DFT results

BaBi2S4 (P-6)
functional: r²SCAN
r2SCAN gap without the coupling: 1.54 eV

LiNbO3 (Pnma, orthorhombic)
functional: r²SCAN
r2SCAN gap without the coupling: 2.99 eV
observed: LiNbO3 (R3c): band gap = 4.19 eV (ultraviolet reflectivity)

C16H18Cl2O2Sn (P-1)
functional: r²SCAN
r2SCAN gap without the coupling: 3.53 eV

CsNaAgH3 (P21/m, monoclinic)
functional: r²SCAN
r2SCAN gap without the coupling: 2.44 eV

YbCN2 (Pnma)
functional: r²SCAN
r2SCAN gap without the coupling: 0.63 eV

FrNbF6 (P42/mcm, tetragonal)
functional: r²SCAN
r2SCAN gap without the coupling: 6.16 eV

α-PbO2-type SnO2 (Pbcn, orthorhombic)
functional: r²SCAN
r2SCAN gap without the coupling: 2.07 eV
observed: SnO2 (Pbcn): band gap = 3.74 eV (film, optical transmission)

NaGaP (C2/m)
functional: r²SCAN
r2SCAN gap without the coupling: 0.77 eV

Cs3Sn2Br7 (I4/mmm, tetragonal)
functional: r²SCAN
r2SCAN gap without the coupling: 1.04 eV

Ag25Bi3O18 (P-3, trigonal)
functional: r²SCAN
r2SCAN gap without the coupling: 0.39 eV

Cs4AgAuAs2 (C2/m, monoclinic)
functional: r²SCAN
r2SCAN gap without the coupling: 1.12 eV

K2ZrTeO6 (Fm-3m, cubic)
functional: r²SCAN
r2SCAN gap without the coupling: 3.06 eV

CsK3Mg2Sn2 (Pm, monoclinic)
functional: r²SCAN
r2SCAN gap without the coupling: 0.39 eV

Rb2KZrOF5 (I4mm, tetragonal)
functional: r²SCAN
r2SCAN gap without the coupling: 5.32 eV

C32H30S2 (P-1, triclinic)
functional: r²SCAN
r2SCAN gap without the coupling: 2.17 eV

Ba3Te2O9 (R-3c, rhombohedral)
functional: r²SCAN
r2SCAN gap without the coupling: 3.40 eV